compound & symmetry & case & functional & remark & result & observed \\
\hline
InOF & P21/c & on the lattice of ScOF & r2SCAN & without LO-TO splitting & top optical phonon 754 cm-1 & - \\
tetragonal YbPd₂Si₂ & I4/mmm & on the lattice of YbNi2Si2 & HSE06 & - & density of states within about 0.2 eV of the Fermi level 0.443 states/eV per atom & - \\
orthorhombic CaCd₂ZnO₄ & Imma & - & r2SCAN & - & energy of formation -1.8 eV/atom & - \\
monoclinic Sb₄O₂S₂TeSe & Cm & - & HSE06+D3(BJ) & - & volume 22 Å³/atom & - \\
orthorhombic Fe₆SnPb₅ & Imm2 & - & r2SCAN & - & volume 20 Å³/atom & - \\
Al5N2As3 & R3m & - & optB88-vdW & - & volume 18 Å³/atom & - \\
orthorhombic Ca₂Au₃Si & Pmm2 & - & vdW-DF-cx & doubtful: it includes the strain energy of another functional's geometry & energy of formation -0.7 eV/atom & - \\
BeO & P42/mnm & +3% biaxial strain in the (110) plane & r2SCAN & - & volume 7 Å³/atom & unstrained BeO (P42/mnm): volume = 6.97 Å³/atom (diffraction) \\